Relaxed structures from a DFT study of interstitial Ni in InAs (F-43m)

They can include metastable forms and reference structures, such as a clean host or a free molecule. Learned potentials proposed many of the starting structures, and made any amorphous part.

A periodic cell (As27In27Ni, charge +2), relaxed in r2SCAN+rVV10 with forces of up to 0.15 eV/Å left:
55
Lattice="9.1235 0 -9.1235 0 9.1235 -9.1235 9.1235 9.1235 0" pbc="T T T"
As 13.611 13.732 -16.806
As 10.646 10.652 -16.72
As 16.682 16.712 -16.735
In 9.116 6.156 -15.21
In 12.183 9.188 -15.189
As 10.566 13.732 -13.758
As 13.611 16.776 -13.756
As 10.652 7.628 -13.677
As 7.579 10.649 -13.702
As 13.767 10.701 -13.609
As 16.692 13.619 -13.65
Ni 14.639 12.686 -12.744
In 9.094 9.144 -12.185
In 12.015 12.268 -12.181
In 15.137 15.34 -12.239
As 10.625 4.574 -10.657
As 7.573 7.597 -10.674
As 13.659 7.611 -10.664
As 4.544 10.647 -10.673
As 10.621 10.643 -10.659
As 13.733 13.611 -10.687
As 7.583 13.68 -10.664
As 10.639 16.705 -10.681
As 16.768 10.597 -10.602
In 9.097 6.092 -9.152
In 6.049 9.134 -9.158
In 6.115 3.008 -9.104
In 3.047 6.14 -9.138
In 0.042 9.085 -9.082
In 12.165 9.148 -9.14
In 9.104 12.199 -9.133
As 10.597 7.638 -7.654
As 7.587 4.577 -7.624
As 4.563 7.621 -7.596
As 7.578 10.632 -7.632
As 13.655 10.66 -7.614
As 10.632 13.694 -7.614
In 6.07 12.27 -6.236
In 6.066 0.041 -6.108
In 9.08 3.044 -6.114
In 3.036 3.077 -6.081
In 6.073 6.091 -6.09
In 12.113 6.122 -6.135
In 9.112 9.153 -6.088
As 4.556 4.574 -4.572
As 7.592 7.612 -4.591
As 10.628 10.663 -4.586
In 6.066 3.055 -3.06
In 3.033 6.084 -3.053
In 9.078 6.1 -3.054
In 12.131 9.162 -3.054
In 0.008 3.018 -3.008
In 6.127 9.11 -3.002
In 3.011 3.035 -0.042
In 6.068 6.1 -0.049

A periodic cell (As27In27Ni, charge +2, atomic moments summing to 1.5 μB), relaxed in r2SCAN+rVV10 with forces of up to 0.20 eV/Å left:
55
Lattice="9.1235 0 -9.1235 0 9.1235 -9.1235 9.1235 9.1235 0" pbc="T T T"
As 13.621 13.733 -16.808
As 16.683 16.735 -16.755
As 10.641 10.68 -16.749
In 9.121 6.155 -15.252
In 12.163 9.193 -15.227
As 10.588 13.737 -13.768
As 13.63 16.791 -13.765
As 10.651 7.633 -13.695
As 7.586 10.659 -13.715
As 16.7 13.649 -13.656
As 13.786 10.687 -13.601
Ni 14.701 12.706 -12.692
In 6.046 6.249 -12.227
In 9.106 9.155 -12.202
In 12.029 12.229 -12.225
As 10.644 4.599 -10.674
As 7.609 7.624 -10.654
As 13.669 7.611 -10.667
As 4.554 10.661 -10.684
As 10.633 10.654 -10.666
As 13.737 13.649 -10.694
As 7.587 13.692 -10.684
As 10.643 16.733 -10.702
As 16.769 10.634 -10.627
In 6.063 9.158 -9.159
In 12.176 9.153 -9.151
In 9.108 12.204 -9.162
In 6.127 3.038 -9.115
In 3.021 6.148 -9.14
In 9.132 6.101 -9.143
In 0.039 9.097 -9.104
As 7.602 4.599 -7.63
As 4.572 7.635 -7.614
As 10.621 7.655 -7.645
As 7.601 10.658 -7.635
As 13.667 10.681 -7.639
As 10.632 13.7 -7.633
In 6.039 12.23 -6.238
In 6.068 0.054 -6.124
In 3.046 3.082 -6.103
In 9.085 3.054 -6.117
In 6.08 6.103 -6.1
In 12.137 6.124 -6.133
In 9.118 9.159 -6.091
As 4.564 4.581 -4.592
As 7.606 7.615 -4.599
As 10.638 10.68 -4.602
In 3.024 0.05 -3.073
In 6.07 3.06 -3.077
In 3.053 6.096 -3.078
In 9.096 6.099 -3.064
In 0.032 3.039 -3.023
In 6.149 9.091 -2.996
In 3.023 3.049 -0.062
In 6.078 6.094 -0.052

A periodic cell (As27In27Ni, charge +4), relaxed in r2SCAN+rVV10 with forces of up to 0.12 eV/Å left:
55
Lattice="9.1235 0 -9.1235 0 9.1235 -9.1235 9.1235 9.1235 0" pbc="T T T"
As 13.737 13.601 -16.787
As 10.657 10.658 -16.702
As 16.718 16.67 -16.721
In 6.152 9.139 -15.23
As 10.645 7.569 -13.694
As 13.748 10.535 -13.75
As 7.634 10.654 -13.666
As 16.796 13.606 -13.737
As 10.719 13.738 -13.56
As 13.633 16.659 -13.584
Ni 12.727 14.575 -12.73
In 6.273 6.075 -12.227
In 12.168 6.098 -12.164
In 9.129 9.11 -12.176
In 12.248 11.976 -12.173
In 6.07 12.16 -12.15
In 3.002 9.122 -12.086
In 9.109 15.252 -12.069
As 10.664 4.542 -10.657
As 16.715 10.65 -10.664
As 13.606 13.729 -10.685
As 7.629 7.588 -10.609
As 13.693 7.574 -10.643
As 4.582 10.605 -10.637
As 10.653 10.593 -10.632
As 7.617 13.627 -10.641
As 10.584 16.77 -10.553
In 9.066 0.071 -9.053
In 6.119 3.083 -9.134
In 2.989 6.122 -9.084
In 9.152 6.065 -9.12
In 6.074 9.122 -9.094
In 12.203 9.117 -9.096
In 9.136 12.156 -9.103
As 7.616 4.575 -7.583
As 4.575 7.564 -7.599
As 10.642 7.582 -7.595
As 7.641 10.589 -7.607
As 13.698 10.648 -7.599
As 10.67 13.631 -7.597
In 12.293 6.103 -6.232
In 9.172 3.107 -6.069
In 0.037 6.069 -6.104
In 3.02 9.096 -6.101
In 6.108 12.136 -6.097
In 3.053 3.038 -6.043
In 6.067 6.087 -6.047
In 9.13 9.118 -6.035
As 7.621 7.555 -4.554
As 10.672 10.602 -4.553
As 4.567 4.537 -4.544
In 0.043 3.025 -3.031
In 6.103 9.095 -3.02
In 3.034 3.022 -0.03
In 6.099 6.067 -0.03

A periodic cell (As27In27Ni), relaxed in r2SCAN+rVV10 with forces of up to 0.12 eV/Å left:
55
Lattice="9.1235 0 -9.1235 0 9.1235 -9.1235 9.1235 9.1235 0" pbc="T T T"
As 13.729 13.639 -16.797
As 10.667 10.645 -16.727
As 16.729 16.686 -16.731
In 9.171 12.178 -15.194
In 15.214 18.198 -15.207
As 10.657 7.587 -13.695
As 7.621 10.618 -13.708
As 13.727 10.575 -13.735
As 16.787 13.641 -13.722
As 13.66 16.682 -13.656
As 10.693 13.722 -13.641
Ni 12.778 14.608 -12.784
In 6.191 6.046 -12.194
In 9.139 9.114 -12.173
In 6.095 12.136 -12.193
In 12.215 12.057 -12.21
In 9.129 15.219 -12.152
In 12.148 18.211 -12.146
As 10.659 4.548 -10.658
As 13.695 7.587 -10.663
As 4.575 10.611 -10.673
As 10.656 10.634 -10.656
As 16.72 10.648 -10.677
As 7.614 13.654 -10.676
As 13.639 13.72 -10.692
As 7.618 7.594 -10.648
As 10.598 16.75 -10.607
In 3.059 12.136 -9.161
In 15.203 12.181 -9.167
In 9.086 0.041 -9.093
In 9.139 6.071 -9.131
In 6.093 9.12 -9.128
In 12.18 9.114 -9.137
In 9.137 12.166 -9.134
In 12.145 15.219 -9.134
As 7.624 4.536 -7.621
As 4.579 7.576 -7.626
As 10.659 7.59 -7.616
As 7.622 10.632 -7.617
As 13.713 10.617 -7.623
As 10.674 13.656 -7.613
In 12.211 6.038 -6.189
In 0.041 6.063 -6.104
In 6.098 6.057 -6.106
In 3.051 9.086 -6.114
In 9.138 9.112 -6.091
In 12.195 12.13 -6.097
In 6.093 12.162 -6.09
As 4.576 4.54 -4.582
As 7.618 7.574 -4.589
As 10.673 10.611 -4.577
In 0.044 3.014 -3.057
In 3.06 6.064 -3.06
In 6.111 9.088 -3.058
In 6.11 6.067 -0.045

A periodic cell (As27In27Ni, charge +1, atomic moments summing to 0.8 μB), relaxed in r2SCAN+rVV10:
55
Lattice="9.1235 0 -9.1235 0 9.1235 -9.1235 9.1235 9.1235 0" pbc="T T T"
As 13.628 13.728 -16.793
As 10.643 10.661 -16.727
As 16.688 16.725 -16.736
In 9.116 6.143 -15.219
In 12.171 9.169 -15.205
As 10.648 7.628 -13.68
As 7.577 10.652 -13.705
As 16.704 13.643 -13.668
As 10.579 13.727 -13.744
As 13.627 16.771 -13.744
As 13.742 10.696 -13.626
Ni 14.64 12.694 -12.733
In 6.032 6.203 -12.217
In 9.093 9.139 -12.188
In 12.013 12.235 -12.172
As 10.625 4.577 -10.663
As 7.586 7.609 -10.662
As 13.664 7.616 -10.661
As 10.61 10.64 -10.653
As 4.542 10.652 -10.67
As 13.702 13.638 -10.668
As 7.584 13.689 -10.665
As 10.637 16.723 -10.681
As 16.758 10.613 -10.612
In 6.06 9.139 -9.155
In 6.101 3.014 -9.115
In 3.033 6.138 -9.133
In 9.105 6.089 -9.143
In 0.032 9.092 -9.094
In 12.158 9.141 -9.14
In 9.109 12.193 -9.138
As 7.584 4.576 -7.624
As 4.569 7.626 -7.602
As 10.606 7.635 -7.64
As 7.591 10.642 -7.637
As 13.656 10.663 -7.62
As 10.632 13.701 -7.616
In 6.077 12.24 -6.233
In 9.083 3.043 -6.11
In 3.03 3.067 -6.09
In 6.073 6.087 -6.09
In 12.125 6.11 -6.123
In 9.107 9.144 -6.09
In 15.184 9.158 -6.111
As 4.551 4.572 -4.574
As 7.587 7.617 -4.585
As 10.624 10.664 -4.588
In 6.065 3.052 -3.059
In 3.035 6.087 -3.052
In 9.084 6.1 -3.057
In 12.135 9.157 -3.063
In 0.005 3.017 -3.02
In 6.115 9.109 -3.01
In 3.014 3.042 -0.04
In 6.069 6.098 -0.041

A periodic cell (As27In27Ni, charge +3, atomic moments summing to 0.8 μB), relaxed in r2SCAN+rVV10 with forces of up to 0.19 eV/Å left:
55
Lattice="9.1235 0 -9.1235 0 9.1235 -9.1235 9.1235 9.1235 0" pbc="T T T"
As 13.601 13.727 -16.805
As 10.642 10.666 -16.728
As 16.678 16.715 -16.74
In 9.119 6.151 -15.236
In 12.168 9.191 -15.207
As 10.568 13.726 -13.773
As 13.613 16.777 -13.76
As 10.647 7.622 -13.682
As 7.572 10.645 -13.703
As 13.787 10.681 -13.579
As 16.677 13.618 -13.632
Ni 14.671 12.687 -12.697
In 6.022 6.247 -12.222
In 9.093 9.147 -12.196
In 11.998 12.24 -12.211
As 10.63 4.585 -10.662
As 7.592 7.607 -10.651
As 13.655 7.599 -10.653
As 4.545 10.648 -10.676
As 10.619 10.637 -10.657
As 13.731 13.615 -10.693
As 7.576 13.68 -10.672
As 10.636 16.712 -10.694
As 16.767 10.603 -10.603
In 6.051 9.152 -9.153
In 9.096 12.2 -9.15
In 6.117 3.02 -9.103
In 3.016 6.15 -9.124
In 9.113 6.094 -9.138
In 0.047 9.086 -9.081
In 12.168 9.155 -9.138
As 7.588 4.584 -7.624
As 4.569 7.622 -7.6
As 10.601 7.648 -7.648
As 7.587 10.64 -7.625
As 13.656 10.665 -7.619
As 10.626 13.68 -7.621
In 6.037 12.245 -6.245
In 9.067 3.039 -6.113
In 3.036 3.075 -6.082
In 6.068 6.09 -6.086
In 12.116 6.126 -6.134
In 9.108 9.155 -6.081
In 15.187 9.167 -6.113
As 4.554 4.569 -4.576
As 7.596 7.601 -4.592
As 10.626 10.664 -4.588
In 6.061 3.055 -3.064
In 3.042 6.089 -3.064
In 9.084 6.09 -3.055
In 12.136 9.166 -3.06
In 0.021 3.02 -3.001
In 6.144 9.079 -2.979
In 3.012 3.039 -0.056
In 6.07 6.09 -0.042

A periodic cell (As27In27Ni, charge +1, atomic moments summing to 0.9 μB), relaxed in r2SCAN+rVV10 with forces of up to 0.30 eV/Å left:
55
Lattice="9.1235 0 -9.1235 0 9.1235 -9.1235 9.1235 9.1235 0" pbc="T T T"
In 12.143 12.168 -18.219
As 10.617 10.66 -16.704
As 13.668 13.688 -16.713
As 16.711 16.743 -16.72
In 9.098 6.118 -15.184
In 6.108 9.124 -15.172
In 12.137 9.147 -15.185
In 9.113 12.17 -15.169
In 15.169 12.177 -15.176
In 12.168 15.159 -15.155
As 10.618 7.624 -13.666
As 7.585 10.662 -13.65
As 13.656 10.656 -13.66
As 16.687 13.717 -13.681
As 13.658 16.751 -13.677
As 10.617 13.691 -13.644
In 12.135 6.115 -12.151
In 9.052 3.155 -12.084
In 6.06 6.112 -12.131
In 9.099 9.133 -12.144
In 15.175 9.155 -12.134
In 12.146 12.175 -12.14
As 10.641 4.609 -10.589
As 7.581 7.628 -10.61
As 13.667 7.608 -10.623
As 4.526 10.669 -10.642
As 10.598 10.674 -10.637
As 16.684 10.677 -10.602
As 7.569 13.715 -10.638
As 13.643 13.715 -10.624
As 10.607 16.756 -10.639
In 12.159 9.181 -9.184
In 9.103 0.029 -9.105
In 6.069 3.138 -9.094
In 3.005 6.131 -9.119
In 9.096 6.128 -9.082
In 15.184 6.098 -9.093
In 6.028 9.145 -9.123
In 9.083 12.194 -9.119
As 4.523 7.632 -7.592
As 7.535 10.688 -7.622
As 10.586 13.732 -7.617
As 7.597 4.6 -7.536
As 10.676 7.65 -7.504
As 13.659 10.635 -7.545
Ni 11.751 9.519 -6.357
In 2.981 3.174 -6.076
In 6.033 6.123 -6.065
In 8.976 9.199 -6.053
As 4.538 4.588 -4.533
As 7.557 7.618 -4.533
As 10.597 10.662 -4.514
In 3.014 0.017 -3.027
In 6.057 3.058 -3.022
In 9.1 6.107 -3.025

A periodic cell (As27In27Ni), relaxed in r2SCAN+rVV10 with forces of up to 0.13 eV/Å left:
55
Lattice="9.1235 0 -9.1235 0 9.1235 -9.1235 9.1235 9.1235 0" pbc="T T T"
As 10.646 10.661 -16.723
As 13.686 13.675 -16.734
As 16.741 16.721 -16.742
In 9.111 6.089 -15.183
In 9.175 12.233 -15.167
In 12.214 15.229 -15.203
As 13.75 16.787 -13.753
As 10.658 7.604 -13.701
As 13.733 10.605 -13.734
As 7.641 10.687 -13.679
As 16.722 13.67 -13.689
As 10.754 13.731 -13.619
In 9.125 9.11 -12.183
In 12.187 12.037 -12.176
In 15.198 15.229 -12.211
Ni 11.545 14.754 -11.554
As 10.652 4.571 -10.658
As 7.604 7.589 -10.67
As 13.698 7.615 -10.659
As 13.619 13.731 -10.74
As 10.682 16.769 -10.686
As 4.564 10.645 -10.65
As 10.641 10.601 -10.642
As 16.724 10.66 -10.649
As 7.562 13.676 -10.624
In 6.056 3.108 -9.164
In 6.107 9.132 -9.151
In 9.158 12.191 -9.157
In 9.124 0.013 -9.118
In 9.13 6.093 -9.134
In 15.186 6.096 -9.114
In 12.186 9.121 -9.113
In 3 6.082 -9.047
As 7.617 4.564 -7.613
As 4.582 7.604 -7.635
As 10.666 7.589 -7.611
As 7.637 10.643 -7.639
As 13.69 10.685 -7.632
As 10.623 13.669 -7.558
In 6.147 0.08 -6.131
In 3.053 3.045 -6.066
In 6.097 6.092 -6.103
In 3.049 9.118 -6.115
In 9.157 9.132 -6.106
In 6.113 12.16 -6.12
As 4.577 4.576 -4.573
As 7.63 7.603 -4.593
As 10.652 10.642 -4.565
In 3.092 0.011 -3.087
In 6.124 9.117 -3.051
In 0.012 3.044 -3.043
In 6.072 3.046 -3.043
In 3.055 6.091 -3.049
In 9.047 6.086 -3.008
In 3.039 3.046 -0.011

A periodic cell (As27In27Ni), relaxed in r2SCAN+rVV10:
55
Lattice="9.1235 0 -9.1235 0 9.1235 -9.1235 9.1235 9.1235 0" pbc="T T T"
As 10.774 10.798 -16.868
As 13.553 13.586 -16.852
As 16.73 16.729 -16.758
In 9.113 6.105 -15.204
In 12.121 9.214 -15.218
In 15.133 12.218 -15.215
As 7.726 10.635 -13.823
As 13.673 16.609 -13.81
As 10.666 7.604 -13.7
As 13.657 10.68 -13.673
As 16.734 13.671 -13.702
As 10.59 13.73 -13.598
In 9.136 9.11 -12.183
In 15.214 15.202 -12.186
In 9.126 3.096 -12.097
In 12.129 6.092 -12.098
In 15.176 9.168 -12.146
In 12.144 12.187 -12.141
As 4.889 10.305 -10.985
As 7.719 7.479 -10.649
As 13.657 7.642 -10.629
As 10.611 10.658 -10.645
As 16.701 10.68 -10.629
As 7.548 13.694 -10.621
As 13.669 13.714 -10.643
As 10.628 16.775 -10.616
As 10.77 4.452 -10.515
In 3.471 11.782 -9.542
In 9.125 0.091 -9.09
In 3.03 6.107 -9.122
In 15.131 6.096 -9.098
In 6.224 8.988 -9.099
In 12.142 9.166 -9.115
In 9.107 12.189 -9.122
In 15.169 12.186 -9.117
In 9.197 5.999 -9.001
Ni 11.192 4.063 -8.152
As 7.5 4.605 -7.565
As 4.522 7.653 -7.602
As 10.597 7.695 -7.571
As 7.558 10.685 -7.605
As 13.67 10.658 -7.586
As 10.633 13.703 -7.604
In 9.201 3.167 -6.175
In 12.028 6.006 -6.164
In 3.029 3.064 -6.077
In 15.209 9.111 -6.105
In 5.999 6.14 -6.035
In 9.067 9.204 -6.04
As 4.526 4.571 -4.521
As 7.564 7.639 -4.538
As 10.631 10.686 -4.532
In 6.231 3.06 -3.202
In 12.124 8.994 -3.187
In 9.062 6.14 -2.97

A periodic cell (As64In64Ni, charge +2), relaxed in r2SCAN+rVV10 with forces of up to 0.12 eV/Å left:
129
Lattice="-12.1647 0 12.1647 0 12.1647 12.1647 -12.1647 12.1647 0" pbc="T T T"
In -2.995 3.004 0.042
In -6.035 6.04 0.031
In -12.149 12.153 0.015
In -6.067 3.037 3.047
In -9.114 6.09 3.044
In -3.034 6.072 3.048
In -12.153 9.123 3.043
In -6.08 9.12 3.048
In -9.119 12.161 3.05
In -15.187 12.153 3.055
In -12.147 15.194 3.057
As -4.558 4.562 4.566
As -7.598 7.605 4.567
As -10.636 10.64 4.573
As -13.677 13.683 4.577
In -6.09 0.043 6.067
In -9.128 3.061 6.079
In -12.16 6.088 6.092
In -6.077 6.081 6.084
In -0.036 6.089 6.067
In -9.114 9.12 6.092
In -3.051 9.128 6.082
In -12.153 12.164 6.084
In -6.08 12.161 6.091
In -15.203 15.206 6.083
As -7.605 4.57 7.602
As -10.639 7.604 7.607
As -4.563 7.607 7.602
As -13.695 10.639 7.617
As -7.597 10.643 7.607
As -16.731 13.698 7.604
As -10.62 13.706 7.611
As -13.692 16.733 7.604
In -9.144 0.043 9.121
In -12.16 3.037 9.137
In -6.086 3.054 9.123
In -9.122 6.081 9.129
In -3.046 6.089 9.123
In -12.155 9.118 9.126
In -6.079 9.121 9.127
In -0.037 9.148 9.121
In -18.263 9.257 9.085
In -15.209 12.18 9.116
In -9.112 12.161 9.124
In -3.035 12.161 9.138
In -12.174 15.207 9.11
In -9.26 18.275 9.106
In -15.171 6.043 9.163
In -6.036 15.174 9.165
As -10.641 4.561 10.648
As -7.604 7.606 10.643
As -4.559 10.642 10.647
As -10.646 10.654 10.638
As -19.769 13.698 10.642
As -13.688 13.695 10.646
As -16.73 16.737 10.641
As -13.691 19.774 10.643
As -13.672 7.602 10.652
As -16.717 10.656 10.665
As -7.595 13.675 10.653
As -10.654 16.712 10.665
In -9.124 3.042 12.167
In -12.158 6.071 12.171
In -6.084 6.088 12.16
In -15.199 9.107 12.169
In -9.124 9.127 12.153
In -3.041 9.126 12.166
In -18.255 12.185 12.167
In -12.165 12.167 12.158
In -6.064 12.161 12.171
In -15.209 15.223 12.16
In -9.1 15.198 12.17
In -12.171 18.265 12.167
As -13.662 4.557 13.709
As -16.717 7.603 13.699
As -10.655 7.62 13.671
As -19.756 10.642 13.68
As -13.692 10.653 13.678
As -7.617 10.662 13.669
As -22.797 13.682 13.696
As -16.723 13.699 13.683
As -10.652 13.696 13.678
As -4.551 13.669 13.707
As -19.767 16.732 13.681
As -13.688 16.739 13.685
As -7.598 16.721 13.697
As -16.729 19.771 13.683
As -10.623 19.772 13.671
As -13.68 22.801 13.693
In -9.141 6.086 15.166
In -12.171 9.131 15.198
In -6.087 9.145 15.166
In -15.21 12.169 15.203
In -9.132 12.172 15.199
In -18.256 15.207 15.196
In -12.166 15.217 15.203
In -15.206 18.259 15.202
As -13.698 7.62 16.716
As -16.731 10.654 16.724
As -10.653 10.654 16.718
As -19.758 13.698 16.741
As -13.692 13.697 16.718
As -7.621 13.705 16.714
As -16.717 16.716 16.727
As -10.651 16.743 16.72
As -22.807 16.758 16.73
As -19.805 19.807 16.674
As -13.694 19.769 16.74
As -16.757 22.817 16.728
In -18.256 18.296 18.11
In -9.133 9.134 18.242
In -12.171 12.174 18.238
In -21.286 15.241 18.229
In -15.222 21.312 18.224
In -15.199 15.2 18.267
As -22.864 19.807 19.738
As -19.806 22.867 19.737
As -13.7 10.662 19.755
As -16.716 13.675 19.774
As -10.658 13.705 19.752
As -13.674 16.721 19.772
As -19.708 16.756 19.841
As -16.755 19.717 19.837
Ni -18.828 18.777 20.711
As -13.664 13.668 22.82
As -19.703 19.704 22.782
As -22.807 22.815 22.787
As -16.68 16.686 22.851
In -21.285 21.31 24.301

A periodic cell (As64In64Ni), relaxed in r2SCAN+rVV10:
129
Lattice="-12.1647 0 12.1647 0 12.1647 12.1647 -12.1647 12.1647 0" pbc="T T T"
In -0.033 0.035 0.033
In -3.058 3.062 0.013
In -9.152 9.152 0.013
In -6.094 3.054 3.048
In -9.125 6.087 3.04
In -12.169 9.133 3.044
In -6.088 9.128 3.041
In -9.132 12.171 3.044
In -3.056 0.016 3.057
In -0.013 3.061 3.058
In -3.048 6.098 3.05
As -4.564 4.568 4.566
As -7.605 7.605 4.563
As -10.647 10.649 4.567
As -13.693 13.696 4.575
In -9.125 3.039 6.088
In -3.046 3.053 6.096
In -12.158 6.081 6.081
In -6.085 6.086 6.086
In -15.182 9.123 6.073
In -9.125 9.127 6.084
In -3.04 9.127 6.089
In -12.168 12.171 6.085
In -6.08 12.16 6.081
In -9.122 15.187 6.072
As -7.604 4.561 7.605
As -10.644 7.605 7.605
As -4.562 7.606 7.606
As -13.684 10.649 7.605
As -7.604 10.647 7.605
As -16.737 13.678 7.603
As -10.646 13.688 7.606
As -13.672 16.744 7.604
In -12.168 3.044 9.131
In -6.086 3.039 9.126
In -15.183 6.073 9.123
In -9.124 6.083 9.125
In -3.039 6.087 9.126
In -18.166 9.11 9.106
In -12.165 9.126 9.125
In -6.083 9.127 9.125
In -15.209 12.169 9.124
In -9.124 12.167 9.126
In -3.043 12.172 9.132
In -12.165 15.213 9.125
In -6.071 15.188 9.123
In -9.101 18.172 9.103
In -9.15 0.008 9.152
In -0.013 9.152 9.151
As -10.646 4.566 10.647
As -13.684 7.607 10.647
As -7.604 7.605 10.645
As -10.644 10.646 10.645
As -4.566 10.65 10.647
As -13.682 13.685 10.642
As -7.604 13.688 10.647
As -16.724 16.725 10.639
As -16.727 10.654 10.653
As -19.776 13.691 10.65
As -10.648 16.733 10.65
As -13.692 19.776 10.652
In -9.13 3.044 12.169
In -12.167 6.086 12.168
In -6.08 6.082 12.159
In -15.207 9.127 12.168
In -9.124 9.126 12.165
In -3.043 9.133 12.168
In -18.26 12.171 12.17
In -12.163 12.167 12.165
In -6.084 12.171 12.168
In -15.204 15.206 12.162
In -9.123 15.214 12.167
In -12.168 18.262 12.168
As -13.692 4.577 13.694
As -16.738 7.609 13.678
As -10.645 7.606 13.685
As -13.682 10.643 13.685
As -7.604 10.649 13.685
As -19.776 10.652 13.692
As -22.819 13.707 13.705
As -16.723 13.685 13.684
As -10.639 13.685 13.683
As -4.574 13.696 13.694
As -19.76 16.72 13.677
As -13.682 16.724 13.683
As -7.602 16.745 13.674
As -16.718 19.761 13.676
As -10.651 19.776 13.693
As -13.704 22.819 13.704
In -9.121 6.073 15.184
In -12.164 9.126 15.21
In -6.07 9.124 15.182
In -15.204 12.164 15.205
In -9.121 12.169 15.21
In -18.241 15.208 15.207
In -12.161 15.205 15.205
In -15.206 18.242 15.206
As -13.675 7.607 16.741
As -16.723 10.64 16.725
As -10.648 10.652 16.73
As -19.76 13.679 16.72
As -13.682 13.684 16.725
As -7.6 13.678 16.74
As -22.795 16.734 16.732
As -16.731 16.733 16.732
As -10.638 16.725 16.725
As -19.746 19.749 16.681
As -13.676 19.761 16.719
As -16.726 22.795 16.728
In -9.101 9.107 18.167
In -15.206 15.208 18.242
In -12.166 12.17 18.26
In -24.291 18.264 18.26
In -18.255 18.262 18.257
In -18.251 24.296 18.254
As -19.746 16.688 19.746
As -16.683 19.75 19.749
As -13.691 10.654 19.776
As -16.72 13.68 19.761
As -10.649 13.691 19.777
As -13.676 16.721 19.762
As -22.793 19.817 19.816
As -19.807 22.803 19.811
Ni -20.695 20.713 20.689
As -13.704 13.707 22.819
As -16.731 16.735 22.796
As -19.815 19.817 22.794
As -22.847 22.845 22.846
In -18.257 18.266 24.294

A periodic cell (As64In64Ni, charge +1, atomic moments summing to 0.9 μB), relaxed in r2SCAN+rVV10:
129
Lattice="-12.1647 0 12.1647 0 12.1647 12.1647 -12.1647 12.1647 0" pbc="T T T"
In -3.002 3.01 0.037
In -6.048 6.042 0.034
In -12.153 12.157 0.014
In -6.073 3.035 3.046
In -9.119 6.088 3.043
In -3.038 6.074 3.044
In -12.159 9.123 3.044
In -6.078 9.118 3.047
In -15.189 12.157 3.051
In -9.12 12.169 3.054
In -12.15 15.195 3.054
As -4.561 4.56 4.564
As -7.601 7.603 4.564
As -10.64 10.642 4.566
As -13.678 13.683 4.572
In -6.087 0.032 6.07
In -3.041 3.04 6.081
In -9.127 3.056 6.079
In -12.163 6.087 6.087
In -6.08 6.082 6.083
In -0.03 6.081 6.067
In -9.12 9.124 6.085
In -3.047 9.127 6.081
In -15.211 9.171 6.071
In -12.149 12.171 6.085
In -6.079 12.162 6.089
As -7.602 4.564 7.602
As -10.641 7.603 7.603
As -4.561 7.604 7.602
As -13.681 10.649 7.616
As -7.6 10.644 7.604
As -16.728 13.689 7.603
As -10.622 13.703 7.607
As -13.691 16.727 7.602
In -9.136 0.03 9.119
In -12.159 3.036 9.131
In -6.083 3.047 9.122
In -9.122 6.082 9.125
In -3.044 6.085 9.123
In -12.158 9.118 9.126
In -6.08 9.123 9.124
In -0.028 9.139 9.121
In -18.264 9.235 9.096
In -15.21 12.173 9.123
In -9.116 12.162 9.125
In -3.034 12.161 9.135
In -12.18 15.198 9.113
In -9.265 18.282 9.14
In -15.172 6.044 9.158
In -6.039 15.17 9.167
As -10.641 4.56 10.644
As -7.602 7.604 10.643
As -10.646 10.649 10.639
As -4.559 10.64 10.646
As -19.767 13.689 10.641
As -13.69 13.687 10.645
As -16.727 16.729 10.642
As -13.686 19.769 10.643
As -13.676 7.601 10.651
As -16.719 10.646 10.656
As -7.599 13.676 10.655
As -10.664 16.699 10.662
In -9.124 3.04 12.163
In -12.16 6.074 12.167
In -6.082 6.085 12.16
In -15.201 9.111 12.169
In -9.124 9.127 12.157
In -21.288 9.172 12.159
In -18.248 12.177 12.163
In -12.167 12.166 12.161
In -6.069 12.161 12.17
In -15.206 15.216 12.164
In -9.111 15.197 12.175
In -12.168 18.259 12.169
In -15.203 21.288 12.166
As -13.665 4.558 13.704
As -16.719 7.6 13.693
As -10.651 7.612 13.674
As -13.69 10.649 13.679
As -19.752 10.652 13.692
As -7.612 10.655 13.675
As -22.797 13.682 13.691
As -16.722 13.689 13.679
As -10.652 13.689 13.683
As -4.553 13.671 13.702
As -19.767 16.727 13.677
As -13.685 16.736 13.686
As -7.602 16.717 13.698
As -16.725 19.768 13.683
As -10.622 19.774 13.669
As -13.68 22.799 13.689
In -9.137 6.081 15.175
In -12.171 9.127 15.198
In -6.085 9.138 15.175
In -15.209 12.166 15.203
In -9.131 12.169 15.201
In -18.255 15.199 15.189
In -12.166 15.213 15.205
In -15.203 18.257 15.204
As -13.695 7.612 16.717
As -16.729 10.649 16.724
As -10.652 10.648 16.717
As -19.758 13.696 16.74
As -13.687 13.689 16.718
As -7.616 13.696 16.718
As -22.805 16.744 16.728
As -16.713 16.7 16.709
As -10.649 16.738 16.721
As -19.797 19.796 16.679
As -13.697 19.772 16.743
As -16.749 22.817 16.722
In -18.224 18.294 18.11
In -9.134 9.129 18.236
In -12.168 12.17 18.24
In -21.284 15.233 18.237
In -15.196 15.198 18.259
As -22.856 19.796 19.737
As -19.798 22.849 19.736
As -13.694 10.655 19.758
As -16.714 13.676 19.771
As -10.651 13.696 19.755
As -13.673 16.717 19.768
As -19.712 16.753 19.83
As -16.727 19.721 19.806
Ni -18.799 18.758 20.736
As -13.667 13.671 22.816
As -16.688 16.692 22.847
As -19.734 19.714 22.804
As -22.81 22.815 22.788
